Crystal; Space group; System; Theory; Remark; Volume per atom [A^3/atom]; observed
RuCu₂Al; Fm3̄m, no. 225; -; PBE; -; 13.1; -
ordered Zr₀.₅Ti₀.₅O₂; C2/m, no. 12; -0.75% biaxial strain in the (010) plane; PBEsol; -; 13.1; -
CsCu₂Cl₃; Cmcm, no. 63; -; PET-MAD-S 1.6 (machine-learned potential); doubtful: it relaxed to a cell whose proportions differ from the given one's by over 8%; 25.8; volume = 26.35 Å³/atom (diffraction)
geikielite (MgTiO3); R-3; +2% biaxial strain in the (0001) plane; PBE; -; 10.8; unstrained MgTiO3 (R-3): volume = 10.25 Å³/atom (diffraction)
AlScInN₃; Imm2, no. 44; -; PET-OMat-S (machine-learned potential); -; 11.1; -
cubic SrTiO3; Pm-3m; -; SevenNet-l3i5 (machine-learned potential); -; 12.3; volume = 11.91 Å³/atom (diffraction)
W₂Ni₃Si Laves phase; -; -; r²SCAN+rVV10; -; 11.9; -
AgBiO₂; P4mm, no. 99; -; PET-OMAD-S (machine-learned potential); -; 15.0; -
ordered InAs₀.₅Sb₀.₅; C222, no. 21; -1.5% uniaxial strain along [100]; PET-OMat-S (machine-learned potential); -; 25.6; -
Ta₂NbN₃; Imm2, no. 44; -0.75% uniaxial strain along [010]; PBEsol; -; 10.6; -
ordered Cd₀.₅Zn₀.₅S; P4̄m2, no. 115; -0.5% biaxial strain in the (110) plane; Stillinger-Weber (force field); -; 22.0; -
MgNi₄S₆; R3̄, no. 148; -; r²SCAN; -; 14.6; -